Simulation summary

compound & symmetry & system & theory & remark & result & experimental value \\
\hline
Hg$_4$ZnS$_5$ & R3m & -2.4% biaxial strain parallel to (10$\bar{1}$0) & MACE-MPA-0 (machine-learned potential) & - & mean atomic volume 25.1 A^3/atom & - \\
InAlB$_2$Sb$_4$ & Cm & biaxially strained by -3% in the (001) plane, cell otherwise fixed & PET-OMAD-S (machine-learned potential) & - & total energy per atom referenced to zero strain 23.27 meV/atom; average of the two in-plane principal stresses (tension taken as positive) -5.462 GPa & - \\
CdHgSeTe & P3m1 & -1.5% strain along the [0001] axis, no transverse cell relaxation & DFT-HSE06 & - & computed E$_g$ (direct) 0.312 eV & - \\
Mg$_2$SnSiO$_6$ & R3 & uniaxial strain ∥ [0001]: +3% & DFT-r2SCAN & - & computed E$_g$ (direct) 4.334 eV & - \\
niobium iron antimonide & F$\bar{4}$3m & - & GW (G0W0@PBE) & - & computed E$_g$ 0.32 eV & band gap = 0.41 eV (room-temperature FTIR reflectance) \\
germanium & P6$_3$/mmc & - & DFT-PBEsol & - & lowest ω$_{opt}$(Γ) (< 0 if imaginary) -39.55 1/cm & - \\
AuHgPb$_8$ & C222 & -3% biaxial strain parallel to (010) & DFT-PBE & doubtful & D(E$_F$) 0.407 states/eV per atom; total energy per atom referenced to zero strain 7.583 meV/atom & - \\
TiSiO4 & F-43m & at 1.5 GPa & DFT-PBEsol & - & static dielectric constant 4.8 & Ti0.5Si0.5O2 (alloy): static permittivity = 23 (sol-gel film calcined at 600 C, 0.5 kHz to 13 MHz, approximate) \\
Ag$_2$Li$_3$Cl$_4$Br & R3m & - & MACE-MPA-0 (machine-learned potential) & - & E$_{form}$ -1.35 eV atom⁻¹ & - \\
CuZn2O3 & C2 & - & SevenNet-l3i5 (machine-learned potential) & without LO-TO splitting & highest optical phonon frequency at Γ 495 1/cm & - \\
LiSbCr$_4$O$_8$ & Imm2 & - & DFT-PBEsol & doubtful: differences from other cells or methods may come from unequal k-meshes, smearings or other settings & largest atomic spin magnetic moment 2.290 μB & - \\
RuNi$_3$Ge$_4$ & Pm & - & SevenNet-0 (machine-learned potential) & doubtful: it relaxed to a cell whose proportions differ from the given one's by over 8%; without LO-TO splitting & highest optical phonon frequency at Γ 240 1/cm & - \\
AlBSb$_2$ & Pmma & under 3 GPa pressure & rev-vdW-DF2 & - & mean atomic volume 21.0 A^3/atom & - \\
TaNbV$_2$O$_{10}$ & Pm & - & revPBE & - & CBM effective mass 2.15 mₑ & - \\
MgHf$_2$O$_5$ & Cmcm & - & DFT-PBE & - & E$_{form}$ -3.32 eV atom⁻¹ & - \\
TaNb$_3$N$_4$ & P$\bar{6}$m2 & +1.6% strain along the [11$\bar{2}$0] axis, no transverse cell relaxation & PET-MAD-S 1.6 (machine-learned potential) & - & total energy per atom referenced to zero strain 3.814 meV/atom; σ (uniaxial, tension positive) 7.138 GPa & - \\